Calculated properties

Within DFT-PBEsol, ordered Al1.5Ga0.5O3 (space group R3, rhombohedral) (pressure: 4 GPa) is found to have a theoretical smallest direct gap of 5.038 eV. In the lab, Al1.5Ga0.5O3 (alloy, R-3c) shows a band gap of 7.88 eV (film, XPS energy-loss onset).
Within DFT-PBEsol, Al3 As4 B1 (space group Cm, monoclinic) is found to have a hole mass (harmonic mean over directions) of 0.211 m_e.
ordered SnS1.25Se0.75 (space group Cm, monoclinic) ([010] axis strained uniaxially by -3%) was studied in PBE+D3(BJ) (remark: doubtful), where its hole mass (harmonic mean over directions) equals 0.419 m_e.
Within DFT-PBE, LiCu3Al4O8 (space group C2) is found to have a mean electron effective mass of 0.60 electron masses.
Within PBE0, ScAlN2 (space group P3m1) is found to have a theoretical smallest direct gap of 4.978 eV.
Within DFT-r2SCAN, Co1 Pt1 W6 (space group P4/mmm, tetragonal) is found to have a density of states within about 0.2 eV of the Fermi level of 0.754 states/eV per atom, a spin polarisation near the Fermi level of -16.27 % and a largest spin moment on one atom of 1.304 μB.
BaSrRu2O6 (space group Fm-3m) was studied in LAK (remark: doubtful: the cells may be in different spin or electronic states, so their differences needn't come from the stated change), where its volume equals 13.2 Å³ per atom.
Ca1 Mo1 O6 Sr2 (space group Fm-3m, cubic) (pressure: 4 GPa) was studied in DFT-PBEsol (remark: doubtful), where its hole mass (harmonic mean over directions) equals 1.486 m_e.